Simulation summary

With PBE+SOC, we obtain for Al3Ni (Pm-3m) an elastic constant C44 of 26.03 GPa, a Poisson's ratio (Hill average) of 0.354, a longitudinal speed of sound in a polycrystal of 6.236 km/s, a transverse speed of sound in a polycrystal of 2.967 km/s and an elastic Debye temperature of 410.0 K.

Calculations on SnSi5 (P-6m2) with AM05 yield a density of states within about 0.4 eV of the Fermi level of 0.117 states/eV per atom.

Calculations on Ti3Nb2C2N3 (Imm2) (-0.75% isotropic strain within the (001) plane) with DFT (r2SCAN) yield a volume of 10.2 Å³/atom.

Calculations on ordered Ga0.5Al0.5N (P3m1) (-2% isotropic strain within the (0001) plane) with HSE06@PBE yield a computed smallest direct gap of 3.943 eV.

Calculations on HfSn3S7Se (Pm) (uniaxially strained by +1% along [100]) with B3LYP (remark: doubtful: the step to a band edge, which was taken from another method's bands, may not hold here) yield a computed smallest direct gap of 1.601 eV.

With rigid-ion Morse (force field), we obtain for GeSi2O6 (C222) ((001) plane strained biaxially by -1.5%, remaining dimensions unchanged) an energy relative to the unstrained cell of 5.705 meV/atom and a mean in-plane stress, positive in tension of -4.189 GPa.

Calculations on TaP (P63/mmc) (under 5 GPa pressure) with DFT (PBE) yield a lowest optical phonon at the zone centre (negative if imaginary) of 148.3 cm⁻¹.

Calculations on ordered Sn0.5Ge0.5 (P3m1) (+2.4% isotropic strain within the (0001) plane) with PET-OMat-S (machine-learned potential) yield a volume of 31.4 Å³/atom.

Calculations on ferroelectric NaNO2 (uniaxially strained by -1.6% along [001]) with DFT (PBEsol) yield a lattice constant a of 3.564 Å, a lattice constant b of 5.429 Å, a lattice constant c of 5.433 Å, a density of 2.180 g/cm³, a mean distance to the nearest neighbour of 1.568 Å and a shortest distance from O to its first shell of neighbours of 1.266 Å. In experiments on NaNO2 (Imm2), a = 3.518, b = 5.382, c = 5.535 Å (120 K, on the paper's own axes). In experiments on unstrained NaNO2 (Imm2), the density is 2.17 g/cm³.

Calculations on a sheet of WVTe4 with HSEsol yield a largest spin moment on one atom of 1.381 μB.

With MACE-MPA-0 (machine-learned potential), we obtain for tetragonal WSi2 (I4/mmm) (uniaxially strained by -2% along [100]) an energy relative to the unstrained cell of 7.423 meV/atom and a uniaxial stress, positive in tension of -8.669 GPa.

Calculations on BAl3N4 (P-43m) with DFT-LDA yield a volume of 9.1 Å³/atom.

With DFT (PBE), we obtain for a free-standing 2D crystal of SnS2 (ε_biax = +2% in plane) an electron affinity of 5.33 eV.

With PET-OMAD-S (machine-learned potential), we obtain for LiAgIn2Se4 (I-4) a formation energy of -0.60 eV/atom.

With DFT (PBE), we obtain for B1 HfC (uniaxially strained by +1% along [001]) a lowest optical phonon at the zone centre (negative if imaginary) of 397.2 cm⁻¹.

With vdW-DF, we obtain for HgGeN2 (P-6m2) a volume of 18.4 Å³/atom.